DFT results

CoIrNi4Cu2 in I4/mmm by PBEsol -> DOS near EF (about ±0.4 eV) 1.123 states/eV per atom, spin polarization near the Fermi level -23.57 %, G_VRH 103.6 GPa, Hill-averaged Young's modulus 269.1 GPa, maximum zone-centre phonon frequency ω_max of the modelled cell 282.2 1/cm, maximum local spin moment 1.654 μ_B
LaFe2C2 in Fmmm by PBEsol -> DOS near EF (about ±0.4 eV) 0.721 states/eV per atom
Pt2S2SeTe in P1 by LDA -> DOS near EF (about ±0.4 eV) 0.277 states/eV per atom
Rh2PdAuNi4Ge4 in I4mm, +0.8% biaxial strain in the (001) plane by rev-vdW-DF2 -> DOS near EF (about ±0.4 eV) 0.337 states/eV per atom
Ca3Ag2Zn2P4 in P-3m1 by mBEEF -> DOS near EF (about ±0.4 eV) 0.049 states/eV per atom
NbFeNiIn in Imm2 by r²SCAN+rVV10 -> DOS near EF (about ±0.4 eV) 0.557 states/eV per atom, spin polarization near the Fermi level -16.60 %, maximum local spin moment 1.959 μ_B
TaVC2 in P4/mmm by LDA -> DOS near EF (about ±0.4 eV) 0.490 states/eV per atom, maximum zone-centre phonon frequency ω_max of the modelled cell 711.8 1/cm
TiZn2Ge in C2/m by HSE12+SOC -> DOS near EF (about ±0.4 eV) 0.231 states/eV per atom
TaNb3Pt in Cm by r²SCAN+SOC -> DOS near EF (about ±0.4 eV) 0.824 states/eV per atom
MnCu in P4/mmm, on the lattice of MnPd by WC -> DOS near EF (about ±0.4 eV) 0.687 states/eV per atom, maximum local spin moment 3.499 μ_B
magnetite (Fe3O4) in Fd-3m by PBEsol -> DOS near EF (about ±0.4 eV) 0.861 states/eV per atom, spin polarization near the Fermi level -94.01 %
Na2Ni3 in C2/m by LDA -> DOS near EF (about ±0.4 eV) 1.258 states/eV per atom, spin polarization near the Fermi level -30.58 %, maximum local spin moment 0.333 μ_B
Y2CoRh2Ge in C2/m by WC -> DOS near EF (about ±0.4 eV) 0.747 states/eV per atom
CoNi3 in C2/m by r²SCAN -> DOS near EF (about ±0.4 eV) 1.062 states/eV per atom, spin polarization near the Fermi level -72.88 %, maximum local spin moment 1.943 μ_B [lab value: CoNi3 (alloy, Fm-3m): ordered moment = 1.9 μB (for Co, neutron diffuse scattering)]
Cu2VS4 in P-42m by HSE06+D3(BJ) -> DOS near EF (about ±0.4 eV) 0.488 states/eV per atom
In3Se2 in C2/m by N12 -> DOS near EF (about ±0.4 eV) 0.254 states/eV per atom
CoNiCu10 in C2/m by LDA -> DOS near EF (about ±0.4 eV) 0.642 states/eV per atom, spin polarization near the Fermi level -32.58 %, maximum local spin moment 1.154 μ_B
Mg2CoO3 in P-3m1 by BEEF-vdW -> DOS near EF (about ±0.4 eV) 0.359 states/eV per atom, spin polarization near the Fermi level -99.46 %, maximum local spin moment 2.568 μ_B
SrNbO3 in Imma by HSE06 -> DOS near EF (about ±0.4 eV) 0.221 states/eV per atom
Ti3WSSe7 in Pm by r²SCAN -> DOS near EF (about ±0.4 eV) 0.411 states/eV per atom
YMgPt2Sb2 in P-4m2 by LDA -> DOS near EF (about ±0.4 eV) 0.324 states/eV per atom, MgPtSb–YPtSb mixing energy (F-43m endmembers as reference) 33.59 meV per atom
La2AlCd in Cmmm by HSE06 -> DOS near EF (about ±0.4 eV) 0.577 states/eV per atom
Ta8Ni3C in P422, on the lattice of Ta8Si3C by r²SCAN+rVV10 -> DOS near EF (about ±0.4 eV) 0.776 states/eV per atom
FeRh2In in R-3m by AM05+SOC (remark: not the ground state) -> DOS near EF (about ±0.4 eV) 1.038 states/eV per atom, maximum local spin moment 3.253 μ_B, maximum absolute site-resolved orbital moment m_orb 0.092 μ_B